Computed values

Within r²SCAN, rhombohedral Hg3Al2Se6 (space group R3, no. 146) is found to have a density of 6.12 g/cm³, an energy above competing phases of 42 meV/atom and a cohesive energy of 2.74 eV/atom.
tetragonal Ti5Pd4P4 (space group I4/m, no. 87) was studied in r²SCAN, where its density equals 6.96 g/cm³, its energy above competing phases equals 16 meV/atom, its cohesive energy equals 5.13 eV/atom and its states at Fermi level equals 0.58 per eV per atom.
Experiment gives BaCl2 (Pnma) a cohesive energy of 4.42 eV per atom (heats of formation). Within diffusion Monte Carlo on cohesion (with LDA's fixed nodes), orthorhombic BaCl2 is found to have a cohesive energy by diffusion Monte Carlo of 4.52 eV per atom.
monoclinic Th3Bi2N2 (space group C2/m, no. 12) was studied in r²SCAN, where its magnetic moment equals 0.0 μB per atom.
Within r²SCAN, rhombohedral Mn2NiPtSb2 (space group R3m, no. 160) is found to have a magnetic moment of 1.4 μB per atom.
monoclinic RbBiO2 (space group C2/c, no. 15) was studied in r²SCAN, where its formation energy equals -1.5 eV per atom.
In the lab, Cu3AsS4 (Pmn21) shows a band gap of 1.24 eV. enargite Cu3AsS4 was studied in HSE, where its computed band gap equals 1.3 eV.
Within r²SCAN, trigonal Ba3Ti3O6(BO3)2 (space group P31m, no. 157) (NSP calculation) is found to have a computed band gap of 3.0 eV.